With PBEsol, we obtain for Ag2 Co1 Sb8 (#2) (at the lattice parameters of CoNi2Sb8) an electronic DOS in a window of about ±0.4 eV centered on the Fermi energy of 0.441 states/eV per atom. With revTPSS, we obtain for Sn3MoSe2Te6 (P3m1) an electronic DOS in a window of about ±0.4 eV centered on the Fermi energy of 0.516 states/eV per atom. With LDA, we obtain for Ni6 Rh3 Ta1 V2 (#12) ((100) in-plane biaxial strain of +4.5%, no out-of-plane cell relaxation) an electronic DOS in a window of about ±0.4 eV centered on the Fermi energy of 1.058 states/eV per atom. With PBEsol, we obtain for C2 Ga2 Mn1 V3 (#164) (P-3m1 site ordering, fraction of unlike pairs = 0%) an electronic DOS in a window of about ±0.4 eV centered on the Fermi energy of 0.572 states/eV per atom, a spin polarization P close to the Fermi level of -1.57 %, a maximum local spin moment of 2.122 μ_B and a total energy with respect to the P3m1-ordered phase of -9.704 meV atom⁻¹. With PBEsol, we obtain for La3Rh4Ge4 (Immm) (-1.5% biaxial strain in the (001) plane) an electronic DOS in a window of about ±0.4 eV centered on the Fermi energy of 0.549 states/eV per atom, an E_strain of 4.794 meV atom⁻¹ and a direction-averaged in-plane stress σip (positive for tension) of -2.612 GPa. With PBEsol, we obtain for Sc2Pt2Ge3 (Cmcm) an electronic DOS in a window of about ±0.4 eV centered on the Fermi energy of 0.399 states/eV per atom. Calculations on Nb3 S7 Te1 W1 (#6) (+1.2% (001) biaxial strain) with rev-vdW-DF2 yield an electronic DOS in a window of about ±0.4 eV centered on the Fermi energy of 0.624 states/eV per atom, an E_strain of 3.705 meV atom⁻¹ and a direction-averaged in-plane stress σip (positive for tension) of 2.602 GPa. Calculations on Mn15Co (Cmmm) with r²SCAN (remark: doubtful) yield an electronic DOS in a window of about ±0.4 eV centered on the Fermi energy of 0.650 states/eV per atom, a spin polarization P close to the Fermi level of -68.20 % and a maximum local spin moment of 4.035 μ_B. Calculations on C3 N2 Ti6 (#12) (-3% (010) biaxial strain) with LDA (VWN) yield an electronic DOS in a window of about ±0.4 eV centered on the Fermi energy of 0.346 states/eV per atom. Calculations on Ru6 Si5 W1 (#65) with PBEsol yield an electronic DOS in a window of about ±0.4 eV centered on the Fermi energy of 0.675 states/eV per atom, a modulus of rigidity (Hill average) of 91.53 GPa, a Hill-averaged Young's modulus of 247.2 GPa, a νH of 0.350, a polycrystalline longitudinal sound velocity of 6.293 km s⁻¹ and a transverse acoustic velocity vT in polycrystalline form of 3.021 km s⁻¹. Calculations on Fe3 Pd1 Pt2 (#123) (spiral magnetic structure, 120° turn angle) with WC yield an electronic DOS in a window of about ±0.4 eV centered on the Fermi energy of 1.357 states/eV per atom, a maximum local spin moment of 2.836 μ_B and an energy referenced to the calculation started from parallel spins of 196.8 meV per Fe atom. With TM, we obtain for Au3 W1 (#59) an electronic DOS in a window of about ±0.4 eV centered on the Fermi energy of 0.990 states/eV per atom. Calculations on Ga5 Mn2 (#127) (+3.6% (110) biaxial strain) with r²SCAN yield an electronic DOS in a window of about ±0.4 eV centered on the Fermi energy of 0.440 states/eV per atom, a spin polarization P close to the Fermi level of -6.69 % and a maximum local spin moment of 3.437 μ_B. Measurements on unstrained Ga5 Mn2 (P4/mbm) find an ordered moment of 1.777 μB (for Mn, neutron diffraction). Calculations on HT-TiPtGe (Pnma) with LDA yield an electronic DOS in a window of about ±0.4 eV centered on the Fermi energy of 0.487 states/eV per atom. With PBEsol, we obtain for Co6 Mn5 Pd1 (#65) an electronic DOS in a window of about ±0.4 eV centered on the Fermi energy of 1.140 states/eV per atom, a spin polarization P close to the Fermi level of 29.19 % and a maximum local spin moment of 2.952 μ_B. Calculations on Pb2Zn3HgTe6 (C2/m) with r²SCAN yield an electronic DOS in a window of about ±0.4 eV centered on the Fermi energy of 0.251 states/eV per atom.